Task: estimate the B3LYP result for LaCoGe3 in I4mm.
Answer: volume 19.4 A^3/atom
Experiment gives it a volume of 18.67 Å³/atom (diffraction).

Task: estimate the B3LYP result for olivine-type BeAl$_{2}$O$_{4}$.
Answer: volume 8.2 A^3/atom
In experiments on BeAl2O4 (Pnma), the volume is 8.14 Å³/atom (diffraction).

Q: What does MACE-MPA-0 (a learned potential that was trained on PBE), at its own relaxed structure and not DFT's give for CoBr2 in P-3m1?
A: The volume is 26.5 A^3/atom.

Q: What does rVV10 give for LiCa$_{3}$OsO$_{6}$ in No. 167?
A: The volume is 12.4 A^3/atom.
Experimentally, it has a volume of 12.17 Å³/atom (290 K, diffraction).

Task: estimate the BLYP result for ZnAl$_{2}$O$_{4}$ spinel.
Answer: volume 9.9 A^3/atom
When ZnAl2O4 (Fd-3m) is measured, the volume is 9.46 Å³/atom (diffraction).

Q: What does HSE06 give for tetragonal PdS?
A: The volume is 17.2 A^3/atom.
In experiments on it, the volume is 17.07 Å³/atom (diffraction).

Task: estimate the rev-vdW-DF2 result for NaCl-type ThS.
Answer: volume 23.1 A^3/atom
In the lab, it shows a volume of 22.80 Å³/atom (diffraction).

Q: What does PBEsol give for tolbachite (CuCl$_{2}$)?
A: The volume is 22.3 A^3/atom.
As measured, CuCl2 (C2/m) has a volume of 21.92 Å³/atom (diffraction).

Q: What does PET-OMATPES (a learned potential that was trained on r²SCAN), at its own relaxed structure and not DFT's give for Pd$_{2}$In$_{3}$ in No. 164?
A: The volume is 20.1 A^3/atom.

Q: What does B3LYP give for α-BeH$_{2}$ in No. 72?
A: The volume is 8.5 A^3/atom.
Experiment gives it a volume of 8.09 Å³/atom (diffraction).

Task: estimate the r²SCAN+rVV10 result for CaTa$_{4}$O$_{11}$ in No. 182.
Answer: volume 12.8 A^3/atom
When it is measured, the volume is 12.84 Å³/atom (diffraction).

Task: estimate the vdW-DF3-opt2 result for TaMn2 in P63/mmc.
Answer: volume 12.9 A^3/atom
Measurements on TaMn2 (P63/mmc) find a volume of 13.26 Å³/atom (diffraction).